First-principles data

Calculations on germanium telluride (GeTe) (F-43m) with PET-MAD-S 1.6 (machine-learned potential) yield an average volume per atom of 38 A^3/atom. In experiments on GeTe (Fm-3m), the volume is 27.16 Å³/atom (diffraction).
Calculations on In7P4As3 (Cm) (biaxial ε_∥ = +1.2%, (001) plane) with GFN1-xTB (tight binding) yield an average volume per atom of 28 A^3/atom.
Calculations on W2MoGeSi5 (Cm) with GGA-PBEsol yield an average volume per atom of 14 A^3/atom.
With GGA-PBE, we obtain for rock-salt strontium telluride (Fm-3m) an average volume per atom of 38 A^3/atom.
Calculations on potassium manganese fluoride (KMnF3) (P4/mmm) with r²SCAN yield an average volume per atom of 15 A^3/atom. When KMnF3 (Pm-3m) is measured, the volume is 14.66 Å³/atom (190 K, diffraction).
Calculations on InGa3P2Sb2 (R3m) with PET-MAD-S 1.6 (machine-learned potential) yield an average volume per atom of 26 A^3/atom.
With PET-OMat-S (machine-learned potential), we obtain for D022 NbPd3 (I4/mmm) (biaxial ε_∥ = +1.6%, (100) plane) an average volume per atom of 16 A^3/atom. Experiment gives unstrained NbPd3 (I4/mmm) a volume of 14.90 Å³/atom (diffraction).
With GGA-PBEsol, we obtain for MgCNi3 (Pm-3m) an average volume per atom of 11 A^3/atom.
Calculations on InAlO3 (P63/mmc) (+1.5% biaxial strain in the (0001) plane) with GGA-PBEsol yield an average volume per atom of 11 A^3/atom.
Calculations on RuCo3GeSi3 (R3) (biaxial ε_∥ = +0.75%, (0001) plane) with GGA-PBEsol yield an average volume per atom of 12 A^3/atom.
Calculations on AlN (F-43m) (-1.6% biaxial strain in the (001) plane) with MEAM (force field) yield an average volume per atom of 10 A^3/atom. In the lab, unstrained AlN (P63mc) shows a volume of 10.43 Å³/atom (diffraction).
With MACE-MPA-0+D3(BJ) (machine-learned potential), we obtain for zirconium diselenide (ZrSe2) (P-3m1) an average volume per atom of 25 A^3/atom.